| Compound | Symmetry | System | Theory | Result | experimental value |
|---|---|---|---|---|---|
| HfSiC2 | R3m, rhombohedral | (11-20) facet, 6.6-Å-thick slab | PBE | ionization energy 3.8 eV | - |
| LiPt | P-6m2, hexagonal | (11-20) facet, 6.9-Å-thick slab | PBE | mean distance to the nearest neighbour 2.612 Å; distance between the film's outermost nuclei 6.125 Å; shortest distance between two atoms 2.518 Å | - |
| CuPt-type InAlP2 | - | -2.4% in-plane biaxial strain, (0001)-oriented (pseudocubic {111}) | HSE06 | theoretical widest gap near the Fermi level 1.786 eV; theoretical gap between filled and empty levels 1.786 eV | Al0.5In0.5P (alloy, F-43m): smallest direct gap = 2.69 eV (film, 5 K) |
| PdPtTe2 | P2_1/m, monoclinic | (010) facet, 4.0-Å-thick slab | PBEsol | mean distance to the nearest neighbour 2.502 Å; distance between the film's outermost nuclei 2.620 Å; shortest distance between two atoms 2.494 Å | - |